Simulation summary

We ran PET-OMat-S (machine-learned potential) on CuCo2InO4 in No. 12 (biaxially strained by +2% in the (001) plane) and found that its volume is 11 Å³/atom. We ran DFT-PBE on titanium orthosilicate in No. 30 ((001)-plane biaxial strain: -3%, cell clamped out of plane) and found that its hole eff. mass (directional harmonic avg.) is 1.671 m0, its elastic strain energy is 37.10 meV per atom and its mean in-plane stress (negative in compression) is -22.16 GPa. When Pb3ZrTi2O9 in No. 6 is calculated with rSCAN (remark: doubtful: it includes the strain energy of another functional's geometry), the formation energy per atom is -2.7 eV/atom. We ran DFT (LDA) on Li2NiAs2 in No. 63 and found that its theoretical density is 4.726 g/cm3, its ⟨d_NN⟩ is 2.469 angstrom, its cell length a is 5.289 angstrom, its b lattice parameter is 12.31 angstrom, its lattice constant c is 4.799 angstrom and its mean first-shell distance ⟨R⟩ for the Li site is 2.998 angstrom. When Mo2Ni in P-3m1 (on the lattice of Ru2Ni) is calculated with DFT (LDA), the calculated VBM–CBM gap is 0.0 eV. When HfTi3O8 in No. 12 (uniaxial [001] strain of +1.6%) is calculated with GFN1-xTB (tight binding) (remark: doubtful), the electron effective mass m* is 1.31 m0. We ran CHGNet 0.3.0 (machine-learned potential) on Ga3PAs2 in No. 119 and found that its minimum optical phonon frequency ω_min at the Γ point (imaginary modes negative) is 29.04 cm^-1. We ran DFT-PBE on titanium monosilicide in No. 65 and found that its near-Fermi-level density of states (DOS, window half-width ≈ 0.2 eV) is 0.597 states/eV per atom. We ran LDA (VWN) on ZrN in P63/mmc (remark: doubtful) and found that its ⟨v_F⟩ is 5.834 10⁵ m/s. When WMoSe4 in No. 51 (biaxially strained by -0.5% in the (001) plane) is calculated with PBE+D3(BJ), the minimum optical phonon frequency ω_min at the Γ point (imaginary modes negative) is 29.08 cm^-1. When a 2D sheet of Tl2ClI (under an in-plane biaxial strain of +6%) is calculated with rSCAN (remark: doubtful), the IP is 5.7 eV. We ran PBE+D3(BJ) on SnZr3SSe7 in No. 156 and found that its formation energy per atom is -1.1 eV/atom. When CdZnGe2O4 in No. 8 is calculated with rev-vdW-DF2, the average of the 4 shortest interatomic distances from the Zn site is 2.172 angstrom. We ran HSE06@PBE on InAl3O6 in No. 146 (biaxially strained by +3% in the (11-20) plane) and found that its calculated E_g (direct) is 5.130 eV. When a sheet of HfSiTe (+2% biaxial strain in its plane) is calculated with BLYP, the workfunction is 4.5 eV. We ran PET-OMAD-S (machine-learned potential) on RuPtCuAl3 in No. 47 and found that its volume is 16 Å³/atom. When Ga2TiO5 in No. 15 (uniaxially strained by +1.6% along [010], zero transverse strain) is calculated with DFT-PBE, the elastic strain energy is 2.363 meV per atom and the applied uniaxial stress (σ > 0 for tension) is 4.869 GPa. We ran GLLB-SC on W2Mo2Se3Te5 in No. 156 (uniaxial [0001] strain of -2%) (remark: doubtful) and found that its hole eff. mass (directional harmonic avg.) is 0.693 m0. When TaNbC in No. 8 is calculated with DFT-PBE, the volume is 14 Å³/atom. We ran r2SCAN+rVV10 on TaMoSe4 in P-6m2 (remark: doubtful: it includes the strain energy of another functional's geometry) and found that its formation energy per atom is -0.8 eV/atom. We ran DFT (LDA) on Cs3ZnBr5 in No. 140 and found that its electron effective mass m* is 0.35 m0. When TiIrCoNi in No. 47 is calculated with DFT-PBEsol (remark: without LO-TO splitting), the maximum zone-center phonon frequency (no LO-TO splitting) is 266 cm^-1. When In5Ga2SbAs6 in R3m is calculated with DFT-PBEsol, the theoretical density is 5.537 g/cm3, the ⟨d_NN⟩ is 2.579 angstrom, the cell length a is 4.264 angstrom, the lattice constant c is 73.43 angstrom and the average of the 4 shortest interatomic distances from the Sb site is 2.757 angstrom. When Ti4PtSi3 in No. 6 is calculated with DFT-PBEsol (remark: doubtful: it includes the strain energy of another functional's geometry), the formation energy per atom is -0.8 eV/atom. When Ti2NbTa2C5 in R3m (+1% biaxial strain in the (10-10) plane, other dimensions held) is calculated with revPBE, the near-Fermi-level density of states (DOS, window half-width ≈ 0.2 eV) is 0.313 states/eV per atom. When SnWO5 in No. 6 ((001)-plane biaxial strain: +1.5%, cell clamped out of plane) is calculated with DFT-PBEsol, the ⟨d_NN⟩ is 1.906 angstrom, the shortest Sn–X distance (X in the first shell) is 1.963 angstrom and the maximum first-shell Sn–neighbour separation r_max is 2.192 angstrom. We ran DFT-PBEsol on FePt2Ni9 in No. 123 and found that its cell length a is 3.566 angstrom, its lattice constant c is 10.67 angstrom, its theoretical density is 11.92 g/cm3 and its ⟨d_NN⟩ is 2.486 angstrom. When CoCuAl in No. 216 (biaxially strained by +0.5% in the (111) plane) is calculated with DFT-PBEsol, the calculated VBM–CBM gap is 0.0 eV. When Cu4CoPtNi2 in No. 99 is calculated with EAM (force field) (remark: doubtful: it relaxed to a cell whose proportions differ from the given one's by over 8%), the volume is 12 Å³/atom. We ran HSE06@PBE on silica in No. 82 (biaxially strained by -1.5% in the (110) plane) and found that its calculated E_g (direct) is 7.538 eV. In experiments on unstrained SiO2 (P42/mnm), the optical gap is 8.75 eV (single crystal, 290 K, optical absorption threshold). We ran SevenNet-l3i5 (machine-learned potential) on NaAg2NbS4 in No. 121 and found that its bulk elastic modulus is 35 GPa. When LaY4N5 in No. 166 (biaxially strained by -1% in the (0001) plane) is calculated with DFT-r2SCAN, the calculated VBM–CBM gap is 0.5 eV.